Q: What does mBJ give for In2GaAlS6 in Cm?
A: The computed min. direct gap is 2.277 eV.

In experiments on SiO2 (P42/mnm), the optical gap is 8.75 eV (single crystal, 290 K, optical absorption threshold).
Q: What does HSE06@PBE give for SiO<sub>2</sub> in P2<sub>1</sub>2<sub>1</sub>2<sub>1</sub>, orthorhombic?
A: The computed min. direct gap is 7.410 eV.

Experimentally, unstrained WMoS4 (alloy, P63/mmc) has a smallest direct gap of 1.85 eV (photoluminescence).
Q: What does mBJ give for WMoS4 in P-6m2 (+1% biaxial strain in the (0001) plane)?
A: The computed min. direct gap is 1.427 eV.

Measurements on Ba2BiTaO6 (R-3) find a band gap of 3.2 eV (film, 40 nm, optical absorption).
Task: estimate the HSE06@PBE result for monoclinic Ba<sub>2</sub>BiTaO<sub>6</sub> (-0.5% biaxial strain in the (100) plane) (remark: doubtful: the step to a band edge, which was taken from another method's bands, may not hold here).
Answer: computed min. direct gap 3.653 eV

Q: What does PBE0 give for YLuCl6 in C2 (+1% uniaxial strain along [100], other dimensions held)?
A: The computed min. direct gap is 6.961 eV.

Q: What does GGA-PBE give for Rb<sub>2</sub>TlScCl<sub>6</sub> in Fm-3m, cubic?
A: The computed min. direct gap is 3.221 eV.

Task: estimate the revPBE+D3(BJ) result for GaPSe<sub>4</sub> in I-4, tetragonal (-3.6% biaxial strain in the (001) plane) (remark: doubtful: it relaxed to a cell whose proportions differ from the given one's by over 8%).
Answer: computed min. direct gap 1.540 eV

Q: What does HSE06@PBE give for Cs<sub>2</sub>ZnBr<sub>4</sub> in Pnma, orthorhombic (+1.5% uniaxial strain along [010])?
A: The computed min. direct gap is 5.115 eV.

Task: estimate the HSE06@PBE result for SnSiGe<sub>2</sub>O<sub>8</sub> in P2/m, monoclinic (+3.38% shear strain between [001] and [010]).
Answer: computed min. direct gap 3.199 eV

Task: estimate the B3LYP result for CuAu-ordered GaAlAs<sub>2</sub>.
Answer: computed min. direct gap 2.061 eV

Task: estimate the GGA-PBEsol result for YScAl<sub>2</sub>N<sub>4</sub> in Pmm2, orthorhombic.
Answer: computed min. direct gap 0.842 eV

Task: estimate the LDA result for Rb<sub>4</sub>PtPdC<sub>4</sub> in P-3m1, trigonal (+3% biaxial strain in the (0001) plane, other dimensions held).
Answer: computed min. direct gap 1.167 eV

Q: What does SCAN give for HfGe<sub>4</sub>SiN<sub>8</sub> in R3m, rhombohedral (+1.6% biaxial strain in the (10-10) plane)?
A: The computed min. direct gap is 1.980 eV.

Task: estimate the GGA-PBEsol result for CdSnAl<sub>4</sub>O<sub>8</sub> in C2/m, monoclinic (on the lattice of MgSnAl4O8).
Answer: computed min. direct gap 1.425 eV

When MgZn2O3 (alloy, P63mc) is measured, the band gap is 3.99 eV (film, optical transmission).
Task: estimate the HSE06@PBE result for MgZn<sub>2</sub>O<sub>3</sub> in Cmc2<sub>1</sub>, orthorhombic.
Answer: computed min. direct gap 3.081 eV

Task: estimate the GW (G0W0 from LDA) result for cubic GeTe in Fm-3m, cubic.
Answer: computed min. direct gap 0.397 eV

When unstrained SiC (cubic, F-43m) is measured, the smallest direct gap is 6.0 eV (300 K).
Q: What does GGA-PBE give for 3C-SiC in F-43m (+3% uniaxial strain along [110])?
A: The computed min. direct gap is 4.266 eV.

Task: estimate the PBEsol0 result for Ta<sub>3</sub>NbO<sub>10</sub> in Amm2, orthorhombic.
Answer: computed min. direct gap 4.801 eV

Task: estimate the WC result for ilmenite-type ZnSiO<sub>3</sub>.
Answer: computed min. direct gap 4.272 eV

Q: What does PBE+D3(BJ) give for TiSn<sub>3</sub>S<sub>5</sub>Se<sub>3</sub> in P3m1, trigonal (+2.4% uniaxial strain along [1-100]) (remark: doubtful: the cells may differ in a second way, such as a distortion that only some of them made, so their differences needn't come from the stated change)?
A: The computed min. direct gap is 0.365 eV.

Q: What does GGA-PBEsol give for Ca2TiSnO6 in P4/mmm (on the lattice of Pb2TiSnO6)?
A: The computed min. direct gap is 2.396 eV.

Task: estimate the r²SCAN result for ScInAl<sub>2</sub>N<sub>4</sub> in Pm, monoclinic (on the lattice of ScGaAl2N4).
Answer: computed min. direct gap 2.933 eV

Task: estimate the GGA-PBE result for CO2 in P6222.
Answer: computed min. direct gap 6.122 eV

Q: What does LAK give for InAlO3 in R3c?
A: The computed min. direct gap is 3.213 eV.

Task: estimate the GGA-PBE result for GeHfO3 in Pm-3m.
Answer: computed min. direct gap 1.866 eV

Q: What does r2SCAN+rVV10 give for Si2CO6 in C222 (at 2.5 GPa)?
A: The computed min. direct gap is 6.663 eV.

Q: What does PBE0@PBE give for AlB<sub>3</sub>N<sub>4</sub> in Pmm2, orthorhombic (at 0.5 GPa)?
A: The computed min. direct gap is 5.411 eV.

Q: What does GGA-PBEsol give for ZnTlGaO<sub>4</sub> in R3m, rhombohedral (+0.75% biaxial strain in the (10-10) plane)?
A: The computed min. direct gap is 0.346 eV.

Task: estimate the HSE06@PBE result for Ge<sub>3</sub>SiO<sub>8</sub> in P2/m, monoclinic.
Answer: computed min. direct gap 3.676 eV

As measured, unstrained AgCl (Fm-3m) has a smallest direct gap of 5.1 eV (roughly, at an unstated temperature, from the absorption edge).
Q: What does GW (G0W0 from PBE) give for NaCl-type AgCl (+2.4% biaxial strain in the (111) plane)?
A: The computed min. direct gap is 4.668 eV.

Q: What does PBE+D3 give for brownmillerite-type Sr<sub>2</sub>In<sub>2</sub>O<sub>5</sub>?
A: The computed min. direct gap is 0.946 eV.

Task: estimate the PW91 result for BaCu<sub>2</sub>O<sub>2</sub> in I4<sub>1</sub>/amd, tetragonal (-3% biaxial strain in the (100) plane).
Answer: computed min. direct gap 1.197 eV